Crystal	Symmetry	System	Theory	Remark	Formation energy [eV per atom]	experiment
trigonal Al3 Cu5	P3m1	-	r²SCAN	-	-0.02	-
YRu2Zn3	P6/mmm	-	LDA	doubtful: it includes the strain energy of another functional's geometry	-0.19	-
trigonal Nb1 O8 Si1 Sr1 V1	P3	-	r²SCAN	-	-2.84	-
trigonal Ga2 S1 Te1	P3m1	P3m1 order with 33% unlike pairs	rev-vdW-DF2	-	-0.46	-
rhombohedral Hg2 S1 Te3 Zn2	R3m	-	rSCAN	doubtful: it includes the strain energy of another functional's geometry	-0.34	-
RhAgCu5Al	Pmm2	-	GGA-PBEsol	-	-0.03	-
tetragonal Ge3 Li4 Sr1	P4/mmm	-	r²SCAN	-	-0.36	-
ZnCd2HgS4	I-42m	-	PET-OMat-S (machine-learned potential)	-	-0.55	-
InAlTe3	Pm-3m	-	SevenNet-0 (machine-learned potential)	-	0.00	-
orthorhombic Mg2 Pb1 Te4 Zn1	Pmm2	-	HSE	-	-0.70	-
Ag2Au6GeSb	C2	-	r²SCAN	-	0.06	-
monoclinic Al1 Ga3 N4	Cm	-	GGA-PBEsol	-	-0.85	-
Mg4SSe3	P3m1	-	LDA	doubtful: it includes the strain energy of another functional's geometry	-1.30	-
Zn3FeS4	I-42m	-	MACE-MPA-0 (machine-learned potential)	-	-0.64	-
tetragonal Nb1 Rh2 Zn1	I4/mmm	-	r²SCAN	-	-0.59	-
Sc4CuO7	C2/m	-	GGA-PBEsol	-	-2.98	-
monoclinic Ag2 In3 Y2	C2/m	-	r²SCAN	-	-0.43	-
trigonal Mo2 Se1 Te7 V2	P3m1	-	r²SCAN+rVV10	doubtful: it includes the strain energy of another functional's geometry	-0.39	-
AgCu	P4/mmm	-	LDA	doubtful: it includes the strain energy of another functional's geometry	0.13	-
cubic Co1 Cr2	Fd-3m	-	r²SCAN	doubtful: a missing or small moment may come from starting with too little spin, or none	0.56	-
trigonal magnesium antimonate (MgSb<sub>2</sub>O<sub>6</sub>)	P-31m	-	r²SCAN	-	-1.96	MgSb2O6 (bystromite (tetragonal), P42/mnm): formation enthalpy -1743 kJ/mol (powder, 298.15 K, high-temperature oxide melt solution calorimetry)
TaNb3As4	Cm	-	r²SCAN	-	-0.76	-
Sr2Zn3Ga4Si	P-4m2	-	PET-MAD-S 1.6 (machine-learned potential)	-	-0.39	-
orthorhombic Mg8 O2 S3 Se1 Te2	Pmm2	-	GGA-PBEsol	-	-1.38	-
orthorhombic Pb1 Rb2 Se2	Ibam	-	r²SCAN	-	-1.03	-
orthorhombic Co1 Pt6 W1	Fmmm	-	GGA-PBEsol	-	-0.17	-
tetragonal Ba1 Mg2 P2	I4/mmm	-	GGA-PBEsol	-	-0.92	-
orthorhombic As1 La2 Sb1 Y1	Pmc2<sub>1</sub>	-	r²SCAN	-	-1.33	-
cubic Al1 Cu2 Nb1	Fm-3m	-	PET-OMat-S (machine-learned potential)	-	-0.07	-
monoclinic Ca1 Ga1 Mg5 Sn1	C2/c	-	HSE	-	-0.22	-
Cd3ZnHg2O6	C2/m	C2/m order with 33% unlike pairs	r²SCAN	-	-0.98	-
monoclinic C<sub>6</sub>H<sub>18</sub>I<sub>2</sub>N<sub>2</sub>Pd	C2/m	-	LDA	doubtful: it includes the strain energy of another functional's geometry	-0.35	-